Computed values

## Cu2La, (110) film, ~13 Å thick, outermost Cu replaced by Ag
r²SCAN results
density of states within about 0.2 eV of the Fermi energy: 0.668 states/eV per atom

## Sr2MgAu4Si3 (P-4m2), Ga substituting for Si (4-fold site), 1 in 12
HSE06 results
substitution energy: -0.33 eV

## zircon-type lutetium orthovanadate, Na_Lu defect, 1-in-6 replacement
r2SCAN+D3(BJ)-ATM results
net spin magnetic moment per cell: 2 Bohr magnetons
highest spin moment of any atom: 0.193 Bohr magnetons

## Sc4RhAg3 (P4/mmm)
r2SCAN+rVV10 results
volume: 18.8 A^3/atom

## ordered Mg0.25Cd0.25Zn0.5O (#82), neutral V_Zn defect (site 1 of 2), simulation box of 32 atoms
r2SCAN+rVV10 results
remark: doubtful
computed largest eigenvalue gap in the neighborhood of the Fermi level: 0.635 eV

## MoLi4O5 (#2), H_O defect (site 2 of 5), 1-in-20 replacement
DD-PBE0 results
remark: doubtful: differences from other cells or methods may come from unequal k-meshes, smearings or other settings
highest spin moment of any atom: 0.552 Bohr magnetons

## CoWGe(10-10) surface (#189), 5.2-Å-thick slab
r²SCAN results
specific surface energy: 2.37 J/m²

## SnAuSr (#63)
vdW-DF2 results
density of states within about 0.4 eV of the Fermi energy: 0.605 states/eV per atom

## SnRh3 (#221), Zn_Sn defect, 11.1% Zn doping
r²SCAN results
density of states within about 0.4 eV of the Fermi energy: 0.986 states/eV per atom

## ordered PbS0.5Se0.5(001) surface (#141), 9.0-Å-thick slab
HSEsol results
computed minimum vertical band gap: 1.113 eV
experiment: bulk PbS0.5Se0.5 (alloy, Fm-3m): band gap = 0.33 eV (300 K)

## Al4CuMo(101) surface (#123), 13.5-Å-thick slab
HSE06 results
computed E_gap: 0.00 eV

## Ag2PbMnCl6 (R-3), neutral Cl interstitial, 30-atom cell
r²SCAN results
net spin magnetic moment per cell: 14 Bohr magnetons
highest spin moment of any atom: 4.552 Bohr magnetons

## Sr5Se4Te (I4/m), (001) surface, 9.4 Å film
r2SCAN+D3(BJ) results
specific surface energy: 0.49 J/m²

## MgLi2Br4 (#65), Bi_Mg defect, 1-in-8 replacement
r2SCAN+D3(BJ)-ATM results
remark: doubtful: differences from other cells or methods may come from unequal k-meshes, smearings or other settings
highest spin moment of any atom: 0.427 Bohr magnetons

## TiBa6O8 (#225)
HSE06 results
remark: doubtful: two programs disagree under PBEsol
orientationally averaged effective hole mass (harmonic average): 1.044 m_0

## Ti3Hf4CN6 (#160), Mo_Hf defect (site 4 of 4), 8.33% Mo doping
SG4 results
density of states within about 0.4 eV of the Fermi energy: 0.348 states/eV per atom